Ga16Ru7Sc6 in #225 | r²SCAN | total magnetic moment per atom 0.0 Bohr magnetons per atom
As2GeK2 in #72 | r²SCAN | total magnetic moment per atom 0.0 Bohr magnetons per atom
Mn5Co2 in R-3m | r²SCAN | total magnetic moment per atom 0.0 Bohr magnetons per atom
CaO6TeZr in #149 | r²SCAN+rVV10 | total magnetic moment per atom 0.0 Bohr magnetons per atom
Sm3ThN4 in Cmmm | r²SCAN (remark: 4f moments left out) | total magnetic moment per atom 0.0 Bohr magnetons per atom
Al2MgPo4 in #164 | r²SCAN+rVV10 | total magnetic moment per atom 0.0 Bohr magnetons per atom
Ba24O32PbSr7 in #160 | r²SCAN | total magnetic moment per atom 0.0 Bohr magnetons per atom
C14 Mn2Ta | r²SCAN | total magnetic moment per atom 0.0 Bohr magnetons per atom
BiO3Tl in #161 | r²SCAN | total magnetic moment per atom 0.0 Bohr magnetons per atom
Cu2GaS3 in #9 | r²SCAN+rVV10 | total magnetic moment per atom 0.0 Bohr magnetons per atom
Bi7Ge8Te20Zr in #156 | r²SCAN+D4 | total magnetic moment per atom 0.0 Bohr magnetons per atom
Co2GaMn in #123 | r²SCAN | total magnetic moment per atom 1.1 Bohr magnetons per atom; vs observed: Co2GaMn (Fm-3m): saturation moment per atom = 1.018 μB (single crystal, 5 K, SQUID magnetometry)
Mn3O6W in #148 | r²SCAN+U (remark: the magnetic order is undecided) | total magnetic moment per atom 0.5 Bohr magnetons per atom
Cu16MnO24Sr7 in #5 | r²SCAN+U (remark: the magnetic order is undecided) | total magnetic moment per atom 0.1 Bohr magnetons per atom
ScZn11Al in C2/m | r²SCAN | total magnetic moment per atom 0.0 Bohr magnetons per atom
Ti2VO5 in Cmcm | HSE | total magnetic moment per atom 0.4 Bohr magnetons per atom
O3PbZn in #148 | r²SCAN+rVV10 | total magnetic moment per atom 0.0 Bohr magnetons per atom
MgRhTi in #129 | r²SCAN+rVV10 | total magnetic moment per atom 0.0 Bohr magnetons per atom
Lu24MgO48Sr11 in #44 | r²SCAN | total magnetic moment per atom 0.0 Bohr magnetons per atom
Au3PbPd6 in #11 | r²SCAN | total magnetic moment per atom 0.0 Bohr magnetons per atom
PbSe4Tm2 in #62 | r²SCAN+rVV10 (remark: 4f moments left out) | total magnetic moment per atom 0.0 Bohr magnetons per atom
CsCu2Ti2Te8 in Cm | r²SCAN+rVV10 | total magnetic moment per atom 0.0 Bohr magnetons per atom
Br6RbU in #148 | r²SCAN+rVV10 | total magnetic moment per atom 0.0 Bohr magnetons per atom
Ge2MnO6Sr in #15 | r²SCAN+U+rVV10 | total magnetic moment per atom 0.0 Bohr magnetons per atom